formula & symmetry & system & method & remark & result & observed \\
\hline
ZrMnSiH & #129 & - & DFT (PBE) & - & site magnetic moment (max.) 1.95 μ_B; magnetisation μ0M 0.49 T; abs(P(EF)) 0.0 %; magnetic energy difference ΔE = E_other − EFM (lowest-energy other order) 13 meV per magnetic atom & - \\
PdAg2Ga6 & #164 & - & r2SCAN meta-GGA & - & volume 18.6 Å³ per atom & - \\
TiBe13 & #226 & - & r²SCAN+rVV10 & - & net magnetization 0.00 μB/atom & - \\
Th2TeI2 & #166 & - & r²SCAN+rVV10 & - & E_form -1.19 eV per atom & - \\
VTcF6 & #148 & - & PBE+U & - & site magnetic moment (max.) 2.12 μ_B; magnetisation μ0M 0.00 T; magnetic energy difference ΔE = E_other − EFM (lowest-energy other order) -126 meV per magnetic atom & - \\
CdMn3FeTaO8 & R3m & - & r2SCAN meta-GGA & - & site magnetic moment (max.) 3.96 μ_B; magnetisation μ0M 0.68 T; magnetic energy difference ΔE = E_other − EFM (lowest-energy other order) -188.1 meV per magnetic atom & - \\
lithium antimonate (LiSbO3) & #52 & - & r2SCAN meta-GGA & - & B0 116 GPa & - \\
NiMnCr2O6 & R3 & - & r²SCAN+U & - & calculated smallest valence-to-conduction band separation at the same k-point 1.72 eV & - \\
LiOsO3 & Im-3 & - & r2SCAN meta-GGA & - & site magnetic moment (max.) 1.07 μ_B; magnetisation μ0M 0.00 T; magnetic energy difference ΔE = E_other − EFM (lowest-energy other order) -168 meV per magnetic atom & - \\
zavaritskite (bismuth oxyfluoride) & - & - & r²SCAN+rVV10 & - & B0 108 GPa & - \\
Fe2OF3 & #4 & - & r²SCAN+U & - & density ρ 4.40 g/cm3; energy relative to the most stable decomposition products 33 meV/atom & - \\
manganese(III) fluoride (MnF3) & #167 & - & r2SCAN meta-GGA & - & volume 13.7 Å³ per atom & MnF3 (C2/c): volume = 12.55 Å³/atom (diffraction) \\
EuPd2AuSb & P4/nmm & - & r2SCAN meta-GGA & - & net magnetization 1.39 μB/atom & - \\
silver telluride (Ag2Te) & #194 & - & DFT (PBE) & - & E_form 0.09 eV per atom & Ag2Te (P21/c): formation enthalpy = -37.2 kJ/mol (298 K) \\
Nb2CoNiSn2 & P-4m2 & - & r2SCAN meta-GGA & - & net magnetization 0.00 μB/atom & - \\
Ag2TaNbS4 & #156 & - & r²SCAN+rVV10 & - & net magnetization 0.00 μB/atom & - \\
Rb4MnSe3 & #194 & - & r2SCAN meta-GGA & - & net magnetization 0.00 μB/atom & - \\
γ-iron orthosilicate & - & - & DFT (PBE) & - & E_form -1.67 eV per atom & formation enthalpy = -1472 kJ/mol (298.15 K) \\
NaBeAs & #194 & - & r2SCAN meta-GGA & - & density ρ 3.17 g/cm3; energy relative to the most stable decomposition products -112 meV/atom; E_coh 3.12 eV per atom & density = 3.16 g/cm³ (Ni2In type, directly measured density) \\
CsCuH2 & #15 & - & AFQMC on cohesion (against r²SCAN) & - & cohesive energy correction ΔE_coh from AFQMC -0.07 eV per atom & - \\
BaCoIO6 & #163 & - & r²SCAN+U & - & volume 14.3 Å³ per atom & - \\
CsKMo2F6 & #216 & - & r²SCAN+U & - & density ρ 4.16 g/cm3; energy relative to the most stable decomposition products 294 meV/atom & - \\
GeReF8 & P4/mmm & - & r²SCAN+rVV10 & - & net magnetization 0.00 μB/atom & - \\
Li2BeO2 & #72 & - & HSE06 hybrid DFT & - & calculated smallest valence-to-conduction band separation at the same k-point 8.23 eV & - \\
cesium hexachlorotungstate(V) (CsWCl6) & #15 & - & r²SCAN+U & the magnetic order is undecided & site magnetic moment (max.) 0.64 μ_B; magnetisation μ0M 0.05 T; magnetic energy difference ΔE = E_other − EFM (lowest-energy other order) 0.0 meV per magnetic atom & - \\
Ba6N3Te & #176 & - & HSE06 hybrid DFT & - & calculated E_gap 0.00 eV & - \\
BaSeF & #64 & - & HSE06 hybrid DFT & - & calculated E_gap 2.00 eV & - \\
PdGeF6 & #148 & - & r²SCAN+rVV10 & - & reaction energy for F2 evolution 4.95 eV per molecule; first-stage gravimetric F2 release capacity 13.0 % & - \\
CuFeSe2 & I-42d & transition: Néel & r²SCAN linear response & - & Weiss constant θ from linear-response Jij -995 K; energy width of the spin-wave dispersion from a linear-response (LR) calculation 132 meV; spin-wave velocity vsw from linear-response theory 54.8 km s⁻¹ & - \\
FeCrBr4 & P21212 & - & r²SCAN+U+rVV10 & - & density ρ 4.62 g/cm3; energy relative to the most stable decomposition products 43 meV/atom & - \\
BaBeSi & #194 & compare: mixture & PBE against the same mixture & - & E(compound) − E(competing-phase mixture) in DFT-PBE 134 meV/atom & - \\
chromium antimonate (CrSbO4) & #65 & - & HSE06 hybrid DFT & - & decrease in HSE06 Eg on switching to the FM configuration 0.44 eV; HSE06 band gap Eg for ferromagnetic ordering 2.54 eV & - \\